Simulation summary

With PBE0@PBE, we obtain for demicheleite-(Cl) (bismuth sulfochloride) (+0.5% biaxial strain parallel to (001)) a calculated smallest direct gap of 3.253 eV. Experiment gives unstrained BiSCl (Pnma) a band gap of 1.89 eV (experimental value quoted from Springer Materials). Calculations on rock-salt RbF (space group Fm-3m) with r²SCAN+SOC yield a calculated smallest direct gap of 6.175 eV. In the lab, it shows a band gap of 10.5 eV (rocksalt, 80 K, direct, Γ15(3/2)-Γ1 interband threshold, optical absorption). With PBE, we obtain for InAlO₃ (space group P6₃/mmc) (same cell size and shape as InGaO₃) a calculated smallest direct gap of 1.960 eV. Calculations on ordered W₀.₇₅Mo₀.₂₅O₃ (space group P4/mmm) with r2SCAN yield a calculated smallest direct gap of 0.553 eV. With HSE06@PBE, we obtain for ZrSiO₄ (zirconium silicate) (space group F4̄3m) a calculated smallest direct gap of 6.453 eV. Calculations on CdZnV2S7 (space group C2) with PBEsol yield a calculated smallest direct gap of 0.509 eV. With PBEsol, we obtain for La2ScAlO6 (space group R-3) (-0.8% biaxial strain in the (0001) plane) a calculated smallest direct gap of 4.463 eV. Calculations on low quartz (silica) with LDA yield a calculated smallest direct gap of 5.917 eV. Experiment gives SiO2 (P42/mnm) an optical gap of 8.75 eV (single crystal, 290 K, optical absorption threshold). Calculations on Sn₂PtS₃Se₃ (space group Cm) (+0.8% biaxial strain parallel to (001)) with r2SCAN yield a calculated smallest direct gap of 1.452 eV. Calculations on GaS (space group P63mc) with HSE06@PBE yield a calculated smallest direct gap of 2.510 eV. As measured, GaS (P63/mmc) has a smallest direct gap of 3.05 eV. Calculations on Sb₂Se₃ (antimony selenide) (space group P6₁) with HSE06@PBE yield a calculated smallest direct gap of 1.477 eV. In the lab, Sb2Se3 (phase not stated) shows a smallest direct gap of 1.17 eV (polycrystal, stoichiometric). Calculations on Au2GaAlS4 (space group I-4) with HSE06@PBE yield a calculated smallest direct gap of 1.177 eV. With GW (G0W0@PBE), we obtain for BaAl2HfO6 (space group P4/mmm) (on the lattice of SrAl2HfO6) a calculated smallest direct gap of 4.164 eV. Calculations on MgZn₃S₂Se₂ (space group P3m1) with HSE06@PBE yield a calculated smallest direct gap of 2.852 eV. With HSE03, we obtain for β-tin nitride a calculated smallest direct gap of 1.189 eV. In experiments on Sn3N4 (γ, spinel, Fd-3m), the band gap is 1.55 eV. With HSE06@PBE, we obtain for a freestanding sheet of GaNbS₂Se₂ a calculated smallest direct gap of 0.973 eV. With GLLB-SC, we obtain for TiSiO₄ (titanium orthosilicate) (space group Cmmm) a calculated smallest direct gap of 3.013 eV. Calculations on Sn4S7Se (space group Pm) with LDA yield a calculated smallest direct gap of 0.713 eV. Calculations on a freestanding sheet of BiInSe₃ with SCAN yield a calculated smallest direct gap of 1.729 eV. With r2SCAN, we obtain for BeHg₃Zn₂S₆ (space group Cm) a calculated smallest direct gap of 0.907 eV. Calculations on VPO₅ (vanadyl phosphate) (space group C2/m) ([010]–[100] shear strain: +1.5%) with HSE06 yield a calculated smallest direct gap of 3.564 eV. Calculations on epsilon-iron monosilicide with PBE (remark: doubtful: the gap is so narrow that the bands may be crossed or inverted) yield a calculated smallest direct gap of 0.159 eV. As measured, it has a smallest direct gap of 0.07 eV (cubic FeSi (B20), single crystal, 7 K, spectroscopic ellipsometry). With PBE0@PBE, we obtain for cubic perovskite cesium cadmium chloride (+1% biaxial strain parallel to (001)) a calculated smallest direct gap of 4.438 eV. In the lab, unstrained CsCdCl3 (P63/mmc) shows an optical gap of 4.75 eV (optical absorption). With PBE, we obtain for SrPbZr₂O₆ (space group I4̄2m) (+3% biaxial strain parallel to (001)) a calculated smallest direct gap of 3.282 eV. With HSE06, we obtain for HfSn₂GeO₈ (space group Pm) (same cell size and shape as HfTi₂GeO₈) a calculated smallest direct gap of 4.155 eV. With PBEsol0, we obtain for LaBiSc2O6 (space group P-3m1) a calculated smallest direct gap of 3.969 eV. With HSE06, we obtain for a freestanding sheet of TiSnS₄ a calculated smallest direct gap of 1.591 eV. With HSE06, we obtain for SnGeSi2O8 (space group Immm) (+1.5% shear strain between [001] and [100]) a calculated smallest direct gap of 4.417 eV. Calculations on CsAu3Se2 (space group P-3m1) with GW (G0W0@LDA) yield a calculated smallest direct gap of 3.318 eV. Calculations on rhombohedral barium titanate (under 6 GPa) with HSE03 yield a calculated smallest direct gap of 3.789 eV. Experimentally, BaTiO3 (P4mm) at ambient pressure has a smallest direct gap of 3.05 eV (298 K, optical absorption). With HSE06@PBE, we obtain for ordered Cd₀.₂₅Zn₀.₇₅S (space group Pm) a calculated smallest direct gap of 2.908 eV. Experimentally, Cd0.25Zn0.75S (alloy, P63mc) has a band gap of 3.2 eV (film, optical absorption). Calculations on 3C-silicon carbide (space group F4̄3m) (ε_biax = +2.25% in the (110) plane, all other strains zero) with GW (G0W0@PBE) yield a calculated smallest direct gap of 5.255 eV. As measured, unstrained SiC (cubic, F-43m) has a smallest direct gap of 6.0 eV (300 K).